Simulation summary

TiBi2FeO6 in #148 by LDA+U -> net magnetic moment 0.40 μB/atom
AuCu3-type uranium trialuminide, uniaxially strained by +2.25% along [001] by r²SCAN (remark: not the ground state) -> net magnetic moment 0.67 μB/atom
yttrium ruthenate pyrochlore by HSE (remark: doubtful: the run may have ended in a false, metastable or unconverged electronic or spin state) -> net magnetic moment 0.02 μB/atom
Nb3CrN3 in Immm by r2SCAN+rVV10 -> net magnetic moment 0.20 μB/atom
Ta2W3Co4 in #164, fixed Ta2W3Mo4 cell by BEEF-vdW -> net magnetic moment 0.84 μB/atom
Pt2Ni9Ge in #139, I4/mmm ordered phase, 67% dissimilar pairs by r²SCAN -> net magnetic moment 0.54 μB/atom
GdYP2 in #166, biaxially strained by +2.4% in the (0001) plane by GGA-PBEsol -> net magnetic moment 1.74 μB/atom
NiRh7Pd2 in C2, +1.6% biaxial strain in the (001) plane by r²SCAN -> net magnetic moment 0.34 μB/atom
PrAlH6 in #166 by r²SCAN -> net magnetic moment 0.25 μB/atom
hcp Co in P63/mmc, -2.4% uniaxial strain along [1-100] by HSE -> net magnetic moment 1.85 μB/atom; vs observed: unstrained Co (P63/mmc): saturation moment per atom = 1.72 μB (single crystal, Magnetization curves down to 2.4 K)
TaTiCo6 in I4mm by rSCAN -> net magnetic moment 0.72 μB/atom
MnPt3Ni4 in P4/mmm, +0.5% biaxial strain in the (001) plane by GGA-PBEsol (remark: not the ground state) -> net magnetic moment 0.81 μB/atom
CoPtFe6 in #187 by rev-vdW-DF2 (remark: not the ground state) -> net magnetic moment 2.24 μB/atom
LiCuCl3 in Cmc21 by vdW-DF-C09 -> net magnetic moment 0.16 μB/atom
SrCrF4 in #140, ↑↓↑↓ spin stacking of (101) planes by M05-2X -> net magnetic moment 0.00 μB/atom
NbCo2Si in #225 by DFT-LDA -> net magnetic moment 0.36 μB/atom
TaWMo2Co12 in P-6m2, -2% biaxial strain in the (0001) plane by GGA-PBEsol -> net magnetic moment 0.14 μB/atom
gamma-MnS in P63mc, at 0.5 GPa by BLYP (remark: not the ground state) -> net magnetic moment 2.49 μB/atom
CrPt5 in #123 by r2SCAN+SOC -> net magnetic moment 0.47 μB/atom
RbCo3O6 in #12, biaxially strained by +2% in the (010) plane by HSE -> net magnetic moment 0.20 μB/atom
MnFe2Co2 in #42 by AM05 -> net magnetic moment 1.92 μB/atom
MgMn5Se6 in #189 by vdW-DF-cx -> net magnetic moment 2.07 μB/atom
Cr5NiTe8 in #10, biaxially strained by -1.5% in the (001) plane by r²SCAN -> net magnetic moment 1.14 μB/atom
CrFBr2 in #71, fixed CrFCl2 cell by rev-vdW-DF2 -> net magnetic moment 0.75 μB/atom